When hole transport in Br$_3$CsYb (space group Pm$\bar{3}$m) is calculated with r²SCAN with spin–orbit coupling (remark: The undoped crystal's own electrons and holes change the coefficient by 10 μV/K or more up to 10¹⁸ per cm³ at 300 K, up to 10²⁰ at 600 K and up to 10²¹ at 900 K, and the second set's often at heavier doping and lower temperature too. Those values, of which some even have their sign reversed, hang on the gap, and on giving electrons and holes the same relaxation time. r2SCAN usually makes a gap too narrow. HSE06 gives these bands a gap of 2.36 eV; The holes are so heavy that they may hop rather than move in bands, which the calculation assumes), the Seebeck coefficient at 600 K (doping 1e+18 per cm³) is -315 μV/K, the Seebeck coefficient at 600 K (doping 1e+19 per cm³) is -357 μV/K, the Seebeck coefficient at 600 K (doping 1e+20 per cm³) is 61 μV/K and the Seebeck coefficient at 600 K (doping 1e+21 per cm³) is 292 μV/K.
When MoTe$_4$W (space group Cmm2) is calculated with r²SCAN with spin–orbit coupling (remark: The undoped crystal's own electrons and holes change the coefficient by 10 μV/K or more up to 10¹⁹ per cm³ at 900 K, and the second set's often at heavier doping and lower temperature too. Those values hang on the gap, and on giving electrons and holes the same relaxation time. r2SCAN usually makes a gap too narrow. HSE06 gives these bands a gap of 1.07 eV), the undoped conductivity over relaxation time (a, 600 K) is 0.0027 ×10¹⁸ per Ω m s, the undoped conductivity over relaxation time (a, 900 K) is 0.079 ×10¹⁸ per Ω m s, the undoped conductivity over relaxation time (b, 600 K) is 0.0012 ×10¹⁸ per Ω m s, the undoped conductivity over relaxation time (b, 900 K) is 0.038 ×10¹⁸ per Ω m s, the undoped conductivity over relaxation time (c, 600 K) is 0.0032 ×10¹⁸ per Ω m s and the undoped conductivity over relaxation time (c, 900 K) is 0.094 ×10¹⁸ per Ω m s.
We ran r²SCAN with spin–orbit coupling on holes in Cs2S2 (space group Immm) and found that its Seebeck coefficient at 300 K (doping 1e+18 per cm³) is 556 μV/K, its Seebeck coefficient at 300 K (doping 1e+19 per cm³) is 359 μV/K, its Seebeck coefficient at 300 K (doping 1e+20 per cm³) is 174 μV/K and its Seebeck coefficient at 300 K (doping 1e+21 per cm³) is 54 μV/K.
We ran r²SCAN on Ca$_2$MoO$_6$Zn (space group P2$_1$/c) and found that its mean phonon frequency (Ca) is 208 cm-1, its mean phonon frequency (Zn) is 167 cm-1, its mean phonon frequency (Mo) is 265 cm-1 and its mean phonon frequency (O) is 414 cm-1.
We ran HSE on free carriers (electrons) in Cl$_4$SSm$_2$ (space group C2/c) and found that its Seebeck coefficient at 300 K (doping 1e+18 per cm³) is -665 μV/K, its Seebeck coefficient at 300 K (doping 1e+19 per cm³) is -467 μV/K, its Seebeck coefficient at 300 K (doping 1e+20 per cm³) is -274 μV/K and its Seebeck coefficient at 300 K (doping 1e+21 per cm³) is -109 μV/K.
We ran r²SCAN+U on perovskite MnO$_3$Sm and found that its volume is 11.8 Å³/atom. In experiments on it, the volume is 11.73 Å³/atom (diffraction).
When electrons in TaNbO5 (space group Cc) is calculated with r²SCAN with spin–orbit coupling, the highest power factor over relaxation time (300 K) is 6.5 ×10¹⁰ W/(m K² s), the highest power factor over relaxation time (600 K) is 16 ×10¹⁰ W/(m K² s) and the highest power factor over relaxation time (900 K) is 21 ×10¹⁰ W/(m K² s).
When AgF$_5$Ge (space group C2/c) is calculated with r²SCAN, the strongest Raman line is 625 cm-1, the strongest Raman line percent of area is 61, the strongest Raman line efficiency is 99 ×10⁻⁹ per cm per sr, the total Raman efficiency is 160 ×10⁻⁹ per cm per sr and the mean electronic permittivity is 2.19.
We ran r²SCAN on EuZrS3 (space group Pnma) and found that its mean phonon frequency (Eu) is 80 cm-1, its mean phonon frequency (Zr) is 154 cm-1 and its mean phonon frequency (S) is 223 cm-1.
When O 1s in ferroelectric orthorhombic HfO$_2$ (reference: IrO2, in space group 136) is calculated with r²SCAN, the binding energy from the valence band top is 528.06 eV, the binding energy shift is -1.94 eV, the initial state part of the shift is -3.61 eV and the screening part of the shift is 1.67 eV.
When GaAl3N4 (space group P-43m) is calculated with r²SCAN, the highest polar longitudinal frequency is 874 cm-1.
When α-CdSO4 (space group Pmn21) is calculated with r²SCAN, the energy of formation is -1.53 eV/atom. Experiment gives CdSO4 (Pmn21) a formation enthalpy of -933.2 kJ/mol (powder, standard thermochemical table).